Calculated properties

Q: What does r2SCAN give for tetragonal Ag4Cu3Al (I4/mmm) (cell parameters taken from Pt4Cu3Al)?
A: The average nearest-neighbor distance is 2.620 Å and the mean bond length between the Ag site and its 12 nearest neighbours is 2.692 Å.

Q: What does r2SCAN give for orthorhombic Ta3W2Mo (Cmmm)?
A: The near-Fermi-level density of states (DOS, window half-width ≈ 0.4 eV) is 0.723 states/eV per atom.

Task: estimate the r2SCAN+D3(BJ) result for tetragonal TeI4 (I41/amd).
Answer: lattice constant a 16.99 Å, lattice parameter c 11.85 Å, density ρ 4.935 g/cm³ and average nearest-neighbor distance 2.870 Å
Measurements on it find a = 16.12, c = 11.2 Å (tetragonal, X-ray diffraction) and a density of 5.7 g/cm³ (tetragonal).

Q: What does N12 give for trigonal SrCoPdO6 (P312) (cell parameters taken from SrRhPdO6)?
A: The total magnetic moment per atom is 0.33 μ_B/atom.

Q: What does PET-OMAD-S (machine-learned potential) give for tetragonal CuSiP2 (I-42d)?
A: The bulk modulus K is 100 GPa.

Q: What does PBEsol give for Ti2Mo2C3 (R-3m)?
A: The near-Fermi-level density of states (DOS, window half-width ≈ 0.2 eV) is 0.500 states/eV per atom.

Task: estimate the PBEsol result for RhPtCuAl3 (Pmm2).
Answer: atomic volume 16.3 A^3/atom

Q: What does PBEsol give for tetragonal TiMnAu4Zn2 (P4/mmm)?
A: The total magnetic moment per atom is 0.47 μ_B/atom.

Q: What does HSE06 give for SrTlO6I (P312)?
A: The elastic stiffness c44 is 33.88 GPa, the ν_VRH is 0.311, the speed of sound (longitudinal, polycrystalline) is 4.639 km s⁻¹, the transverse elastic wave velocity in the polycrystal is 2.431 km s⁻¹ and the ΘD (elastic) is 326.2 K.

Task: estimate the PET-OMAD-S (machine-learned potential) result for monoclinic MoReSe4 (P21/m) (remark: doubtful: it includes the strain energy of another functional's geometry).
Answer: formation energy -0.46 eV atom⁻¹

Task: estimate the MS0 result for hexagonal Al3O (P6322).
Answer: atomic volume 13.5 A^3/atom

Task: estimate the PBEsol result for monoclinic K3BP2 (C2/c).
Answer: atomic volume 28.1 A^3/atom
Measurements on K3BP2 (C2/c) find a volume of 29.20 Å³/atom (diffraction).